First-principles data

## wittichenite BiCu$_{3}$S$_{3}$
r²SCAN+rVV10 results
formation enthalpy: -0.29 eV/atom
lab value: formation enthalpy -210 kJ/mol (at 298 K, by electromotive force measurements)

## Heusler Rh$_{2}$CuSn
rVV10 results
formation enthalpy: -0.30 eV/atom

## AlVTe$_{2}$O$_{8}$ in P2$_{1}$/c
revPBE results
remark: it relaxed far from the starting structure
formation enthalpy: -1.67 eV/atom

## MgBr$_{2}$ (magnesium dibromide) in P$\bar{3}$m1
PET-OMATPES (a learned potential that was trained on r²SCAN), at its own relaxed structure and not DFT's results
formation enthalpy: -1.72 eV/atom
lab value: formation enthalpy -123.7 kcal/mol (CdI2 type, 298 K)

## rock salt hafnium(III) nitride in Fm$\bar{3}$m
AM05 results
formation enthalpy: -1.79 eV/atom
lab value: formation enthalpy -88.2 kcal/mol (B1, 298 K)

## delafossite palladium cobalt oxide in R$\bar{3}$m
MS2 results
formation enthalpy: -1.16 eV/atom

## spinel ZnCr$_{2}$Se$_{4}$
LAK results
formation enthalpy: -0.86 eV/atom

## cubic rubidium calcium trifluoride
r²SCAN+rVV10 results
formation enthalpy: -3.76 eV/atom